DFT results

antimony sulfide iodide (space group C2/m, no. 12), As at the S position, sublattice concentration 1/12 | r2SCAN+D3(BJ) | a-axis lattice constant 12.82 Å | b lattice parameter 4.053 Å | unit cell dimension c 8.947 Å | mean dopant–neighbour distance over the 3 closest atoms 2.708 Å | volume change per atom 0.425 %
Co₃Zn (space group P4/mmm, no. 123) | GGA-PBEsol | a-axis lattice constant 2.520 Å | unit cell dimension c 6.906 Å
V₃SiC (space group Pnma, no. 62) | r²SCAN | a-axis lattice constant 6.780 Å | b lattice parameter 3.014 Å | unit cell dimension c 11.14 Å
iron hemiboride (space group I4/mcm, no. 140), Mo at the Fe position, sublattice concentration 1/16 | GGA-PBEsol | a-axis lattice constant 5.016 Å | unit cell dimension c 4.195 Å | mean dopant–neighbour distance over the 15 closest atoms 2.506 Å | volume change per atom 2.198 %
Fe₇Ni (space group I4/mmm, no. 139), Co at the Fe position (site 2 of 3), sublattice concentration 1/28 | GGA-PBEsol | a-axis lattice constant 3.955 Å | unit cell dimension c 11.26 Å | mean dopant–neighbour distance over the 8 closest atoms 2.422 Å | volume change per atom 0.179 %
Ba₂Nb₅O₉ (space group P4/mmm, no. 123), F at the O position (site 4 of 4), sublattice concentration 1/18 | r²SCAN | a-axis lattice constant 4.194 Å | unit cell dimension c 12.23 Å | mean dopant–neighbour distance over the 3 closest atoms 2.231 Å | volume change per atom 0.624 %
anti-bixbyite trizinc dinitride | r²SCAN | a-axis lattice constant 9.716 Å [experimental value: a = 9.76 Å (D5_3 (bixbyite type), diffraction)]
CdSn₂Te₃ (space group I4/mmm, no. 139) | r²SCAN | a-axis lattice constant 4.449 Å | unit cell dimension c 18.71 Å
Al6NAsSb4 (space group C2), Te substituting for Sb (site 1 of 4), 12.5% Te | r²SCAN | a-axis lattice constant 5.777 Å | b lattice parameter 17.22 Å | unit cell dimension c 5.805 Å | mean dopant–neighbour distance over the 4 closest atoms 2.698 Å | volume change per atom 0.429 %
Pt₂AuAg₃ (space group P3̄m1, no. 164) | r²SCAN | a-axis lattice constant 5.643 Å | unit cell dimension c 7.137 Å | density 15.37 g/cm3 | nearest-neighbor distance averaged over all atoms 2.820 Å | shortest interatomic distance 2.819 Å
ordered In₁.₅Ga₀.₅NAs (space group Cm, no. 8) | r²SCAN | a-axis lattice constant 12.38 Å | b lattice parameter 3.850 Å | unit cell dimension c 6.743 Å | density 6.195 g/cm3 | nearest-neighbor distance averaged over all atoms 2.199 Å | conventional unit cell angle β 99.13 deg
ThCr2Si2-type LaCo₂P₂ (space group I4/mmm, no. 139), Ni at the Co position, x_Ni = 10% | GGA-PBEsol | a-axis lattice constant 3.743 Å | unit cell dimension c 11.00 Å | mean dopant–neighbour distance over the 4 closest atoms 2.228 Å | volume change per atom 0.207 %
YMo₂Si₂C (space group P4/mmm, no. 123) | r²SCAN | a-axis lattice constant 4.202 Å | unit cell dimension c 5.289 Å
ordered Cd₀.₅Zn₀.₅GeAs₂ (space group I4̄, no. 82), Ga at the Ge position (site 2 of 2), sublattice concentration 1/8 | r²SCAN | a-axis lattice constant 5.800 Å | unit cell dimension c 11.36 Å | mean dopant–neighbour distance over the 4 closest atoms 2.454 Å | volume change per atom -0.126 %
VRh6Al (space group P4/mmm), Au substituting for Rh (site 2 of 2), 1 in 24 | r²SCAN | a-axis lattice constant 5.369 Å | unit cell dimension c 3.785 Å | mean dopant–neighbour distance over the 12 closest atoms 2.727 Å | volume change per atom 0.800 %
GeSi₅C₅Sn (space group Pm, no. 6), Bi at the Sn position, sublattice concentration 1/4 | r²SCAN | a-axis lattice constant 5.815 Å | b lattice parameter 3.279 Å | unit cell dimension c 8.022 Å | mean dopant–neighbour distance over the 4 closest atoms 2.292 Å | volume change per atom 0.673 %
Ag2Al2SSe3 (space group C2) | r²SCAN | a-axis lattice constant 12.22 Å | b lattice parameter 5.980 Å | unit cell dimension c 5.874 Å | density 4.734 g/cm3 | nearest-neighbor distance averaged over all atoms 2.382 Å | conventional unit cell angle β 118.3 deg
güggenite (MgCu₂O₃), Na at the Cu position, x_Na = 12.5% | r²SCAN | a-axis lattice constant 4.032 Å | b lattice parameter 9.377 Å | unit cell dimension c 3.174 Å | mean dopant–neighbour distance over the 4 closest atoms 2.190 Å | volume change per atom 0.361 %
MgTa2O6 (space group P42/mnm), Au substituting for Ta, 1 in 8 | GGA-PBEsol | a-axis lattice constant 4.717 Å | unit cell dimension c 9.199 Å | volume change per atom -0.275 %
scheelite zirconium orthogermanate, Bi at the Zr position, x_Bi = 12.5% | r²SCAN | a-axis lattice constant 4.888 Å | unit cell dimension c 10.69 Å | mean dopant–neighbour distance over the 8 closest atoms 2.314 Å | volume change per atom 1.537 %
MgNiAu₆ (space group P4/mmm, no. 123), Al at the Mg position, sublattice concentration 1/4 | r²SCAN | a-axis lattice constant 5.767 Å | unit cell dimension c 3.957 Å | mean dopant–neighbour distance over the 12 closest atoms 2.850 Å | volume change per atom -0.360 %
Pd₃AuSn₂Sb₆ (space group R3̄, no. 148) | r²SCAN | a-axis lattice constant 9.303 Å | unit cell dimension c 11.40 Å | density 8.655 g/cm3 | nearest-neighbor distance averaged over all atoms 2.697 Å | shortest interatomic distance 2.681 Å
Ti₄NbGa₃ (space group I4/mmm, no. 139) | r²SCAN | a-axis lattice constant 4.407 Å | unit cell dimension c 13.14 Å | density 6.422 g/cm3 | nearest-neighbor distance averaged over all atoms 2.709 Å | shortest interatomic distance 2.696 Å
Cr₄Ga (space group I4/m, no. 87), vanadium at the Cr position, x_V = 12.5% | r²SCAN | a-axis lattice constant 6.422 Å | unit cell dimension c 2.908 Å | mean dopant–neighbour distance over the 14 closest atoms 2.669 Å | volume change per atom 1.680 %
Mg₂Pb₂SnS₅ (space group R3̄m, no. 166) | GGA-PBEsol | a-axis lattice constant 3.929 Å | unit cell dimension c 49.29 Å | density 5.608 g/cm3 | nearest-neighbor distance averaged over all atoms 2.764 Å | shortest interatomic distance 2.653 Å
Pt₂Ni₃ (space group R3̄m, no. 166), Au at the Pt position, x_Au = 12.5% | GGA-PBEsol | a-axis lattice constant 2.657 Å | unit cell dimension c 31.10 Å | mean dopant–neighbour distance over the 12 closest atoms 2.654 Å | volume change per atom 0.718 %
ordered Hf₀.₈Zr₀.₂S₂ (space group C2/m, no. 12) | HSE06+D3 | a-axis lattice constant 13.59 Å | b lattice parameter 3.625 Å | unit cell dimension c 13.92 Å | density 5.455 g/cm3 | nearest-neighbor distance averaged over all atoms 2.533 Å | conventional unit cell angle β 91.94 deg
Li₂MgBr₄ (space group Cmmm, no. 65) | HSE06 | a-axis lattice constant 7.825 Å | b lattice parameter 11.05 Å | unit cell dimension c 3.863 Å [experimental value: a = 7.779, b = 11.043, c = 3.865 Å (318 K, neutron powder diffraction, on the paper's own axes)]
ScZr9In2 (space group P4/mmm) | r²SCAN | a-axis lattice constant 4.488 Å | unit cell dimension c 13.54 Å
Cs₂RuCl₂Br₄ (space group I4/mmm, no. 139) | GGA-PBEsol | a-axis lattice constant 7.287 Å | unit cell dimension c 10.63 Å
TaRuB (space group Pmma, no. 51) | r²SCAN | a-axis lattice constant 10.79 Å | b lattice parameter 3.198 Å | unit cell dimension c 6.308 Å
Mg₁₄CuBi (space group P6̄m2, no. 187), Li at the Mg position (next to 12 Mg), sublattice concentration 1/28 | r²SCAN | a-axis lattice constant 6.296 Å | unit cell dimension c 10.17 Å | mean dopant–neighbour distance over the 12 closest atoms 3.116 Å | volume change per atom -0.650 %